Y₃Zr₂N₄ (space group P-3m1, no. 164)
functional: HISS
density of states within about 0.4 eV of the Fermi energy: 0.309 states/eV per atom

(010)-oriented Ti₂VSi₂Ge surface (space group Cmmm, no. 65), 6.4 Å thick layer
functional: DFT-PBEsol
theoretical bandgap: 0.0 eV

MnPt₈ (space group I4/mmm, no. 139), neutral Mn-on-Pt antisite defect (next to 1 Mn and 11 Pt), 27-site supercell
functional: BEEF-vdW
remark: doubtful
total spin magnetic moment of the cell: 17.57 Bohr magnetons

CdZnSSe (space group P3m1, no. 156)
functional: HLE17
theoretical maximum gap around the Fermi energy: 1.651 eV
theoretical energy gap between occupied and unoccupied states: 1.651 eV
experimental value: Cd0.5Zn0.5S0.5Se0.5 (wurtzite, P63mc): band gap = 2.45 eV (film, 300 K, optical transmission)

SrNiGe2 (space group P2/m), neutral Ni-on-Ge antisite (site 2 of 3), 32-atom cell, from the pure elements
functional: DFT-HSE06
remark: doubtful: it includes the strain energy of another functional's geometry
formation energy E_f: 0.9 eV

ScNi2Al2 (space group P4/nmm), (100) surface, 7.6 Å film
functional: vdW-DF-cx
electron work function: 4.3 eV

La₆Co₆Ni₆As₁₁P (space group C222, no. 21)
functional: DFT (LDA)
density of states within about 0.4 eV of the Fermi energy: 0.622 states/eV per atom

(100)-oriented Na₂CdSnS₄ surface (space group I-4, no. 82), 16.1 Å thick layer
functional: sX-LDA
VBM depth below vacuum: 6.6 eV

fergusonite LaNbO₄, Re on the Nb site, sublattice concentration 1/4
functional: PBEsol+SOC
total spin magnetic moment of the cell: 1.915 Bohr magnetons
maximum atom-resolved spin moment: 1.317 Bohr magnetons
max. abs. orbital moment on a single atom: 0.117 Bohr magnetons

MgV₂Cl₆ (space group C2/m, no. 12), 2D form, 1L
functional: SCAN+rVV10
remark: not the ground state
net spin moment: 0.7 Bohr magnetons per atom

Sr₃Ta₂O₇ (space group I4/mmm, no. 139)
functional: DFT-r2SCAN
density of states within about 0.4 eV of the Fermi energy: 0.219 states/eV per atom

HfTaS₂Se₂ (space group C2/m, no. 12), 2D form, 1L
functional: rVV10
density of states within about 0.2 eV of the Fermi energy: 0.417 states/eV per atom